Within r2SCAN+D3(BJ), WMoS₂Se₂ in No. 8 (remark: doubtful) is found to have a mean electron mass of 0.65 electron masses.
Within PBEsol, the (11-20) surface of Ga4P2AsSb in R3m (6.0 Å film) is found to have an ionization potential of 5.08 eV.
A (110) slab of CrB-type zirconium monosilicide (10.5 Å film) was studied in PBEsol, where its surface energy equals 2.63 J/m².
The (111) surface of Li2O in Fm-3m (16.0 Å film) was studied in HSE06@PBE, where its calculated band gap equals 4.32 eV. Measurements on bulk Li2O (Fm-3m) find a band gap of 8.0 eV (single crystal).
A (110) slab of CsLaSi₄ in No. 20 (6.7 Å film) was studied in PBEsol, where its surface energy equals 0.21 J/m².
Ti₂TaNbCo₁₂ in No. 139 was studied in PBE, where its density of states within about 0.4 eV of the Fermi level equals 1.050 states/eV per atom, its spin polarisation near the Fermi level equals -54.86 %, its largest spin moment on one atom equals 1.069 μB and its energy of mixing from TiNbCo6 and TiTaCo6 in the P4/mmm structure equals 0.068 meV/atom.
A Ta-on-Nb substitution (Ta_Nb) in WC-type niobium nitride (12.5% Ta) was studied in r2SCAN, where its lattice constant a equals 2.951 Å, its lattice constant c equals 2.878 Å, its mean distance from the doped site to its 6 nearest neighbours equals 2.219 Å and its change in volume per atom equals -0.049 %.
Within PET-MAD-S 1.6 (machine-learned potential), a (111) slab of cubic strontium fluoride (9.9 Å film) is found to have a surface energy of 0.45 J/m². In the lab, the (111) surface of SrF2 (Fm-3m) shows a surface energy of 0.42 J/m² (single crystal, (111) face, cleavage).
MgHg3Te4 in I-42m was studied in PBEsol, where its density equals 6.897 g/cm³, its mean distance to the nearest neighbour equals 2.801 Å, its lattice constant a equals 6.491 Å, its lattice constant c equals 12.99 Å and its mean distance from Hg to its 4 nearest neighbours equals 2.818 Å.
Al₄As₃P in No. 215 was studied in PET-OMAD-S+D3(BJ) (machine-learned potential), where its shear modulus (Hill average) equals 37.05 GPa, its Young's modulus (Hill average) equals 95.81 GPa, its highest zone-centre vibration of the computed cell equals 406.6 cm⁻¹, its energy of mixing from AlAs and AlP in the F-43m structure equals 3.192 meV/atom, its Poisson's ratio (Hill average) equals 0.293 and its Vickers hardness (empirical estimate) equals 5.595 GPa.
The (110) surface of Fe2CoNi in P4/mmm (3.4 Å film) was studied in PBE, where its net moment equals 2.01 μB per atom.
Within LDA, a (110) slab of TiMnGa₂ in No. 47 (8.8 Å film) is found to have a work function of 4.45 eV.
Within LDA, NaBiS2 in R-3m is found to have a calculated widest gap near the Fermi level of 1.353 eV and a calculated gap between filled and empty levels of 1.353 eV. When NaBiS2 (alloy, Fm-3m) is measured, the band gap is 1.4 eV (nanostructure, optical absorption).
Within PBE+D3(BJ), a 2D sheet of In₂SbI in No. 186 (1 layer) (remark: doubtful) is found to have an electron affinity of 3.85 eV.
ZrTi₄N₅ in No. 71 was studied in PBEsol, where its density of states within about 0.2 eV of the Fermi level equals 0.393 states/eV per atom.
A neutral Zn vacancy (site 2 of 3) in MgZn3O4 in P3m1 (32-atom cell) was studied in HSE06, where its calculated widest gap near the Fermi level equals 1.882 eV, its calculated gap between filled and empty levels equals 0.381 eV, its net spin moment of the cell equals 2 μB and its largest spin moment on one atom equals 0.487 μB. As measured, Mg0.25Zn0.75O (alloy, wurtzite, P63mc) has a band gap of 3.8 eV (film, 300 K, optical absorption).
A (100) slab of Ti₄O₅ in No. 87 (9.9 Å film) was studied in r2SCAN+D3(BJ)-ATM, where its surface energy equals 1.71 J/m².
Within PBE+D3(BJ), a 2D sheet of HfZrSe₆ in No. 6 (2 layers) is found to have a mean distance to the nearest neighbour of 2.575 Å, a height between the outermost atoms of 15.51 Å and a mean spacing of the layers of 9.244 Å.
Within PBEsol, In₂Ga₃As₅ in No. 160 is found to have a volume of 24.9 Å³ per atom.
Within revTPSS, a Pb-on-In substitution (Pb_In) (next to 6 Te) in In₂GaTe₂Se in No. 156 (25% Pb) is found to have a density of states within about 0.4 eV of the Fermi level of 0.326 states/eV per atom.
F substituting for O (6-fold site) in Sr2ZrRuO6 in I4/m (16.7% F) was studied in HSEsol, where its net spin moment of the cell equals 1 μB and its largest spin moment on one atom equals 0.817 μB.
A thin (0001)-oriented layer of titanium (Ti) (about 12 Å thick, with Al for the outermost Ti) was studied in vdW-DF-cx, where its calculated band gap equals 0.00 eV.
MnCuIn₄ in No. 97 was studied in MS2 (remark: not the ground state), where its density of states within about 0.4 eV of the Fermi level equals 0.566 states/eV per atom, its spin polarisation near the Fermi level equals -28.08 % and its largest spin moment on one atom equals 3.238 μB.
Within PBE, SrCaPbSnO₆ in No. 8 is found to have a density of 6.416 g/cm³, a mean distance to the nearest neighbour of 2.169 Å, a lattice constant a of 10.09 Å, a lattice constant b of 5.877 Å, a lattice constant c of 5.853 Å and a β of the conventional cell of 124.9 °.
A 2D sheet of YTaSe₆ in No. 6 (2 layers) was studied in r2SCAN, where its density of states within about 0.2 eV of the Fermi level equals 0.226 states/eV per atom.
Mo₃Co₃Sn₂Si₂ in No. 6 was studied in r2SCAN+rVV10, where its volume equals 15.1 Å³ per atom.
Within PBE, a Sb-on-Ge substitution (Sb_Ge) in a sheet of germanium telluride (GeTe) (12.5% Sb) is found to have a work function of 3.59 eV.
Within LAK, Pb₄TeSe₃ in No. 221 is found to have a calculated band gap of 0.96 eV.
A neutral Zr-site vacancy (V_Zr) in Zr₂TiN₃ in No. 164 (24-atom cell) was studied in r2SCAN, where its density of states within about 0.4 eV of the Fermi level equals 0.315 states/eV per atom.
Within PBE, NaLiTiCoO₄ in No. 8 is found to have a net moment of 0.38 μB per atom.
A (010) slab of In₂Ga₂As₃Sb in No. 8 (10.6 Å film) was studied in PBEsol, where its surface energy equals 0.51 J/m².
A (010) slab of Hf₂TiCN₂ in No. 44 (9.0 Å film) was studied in PBE, where its surface energy equals 1.43 J/m².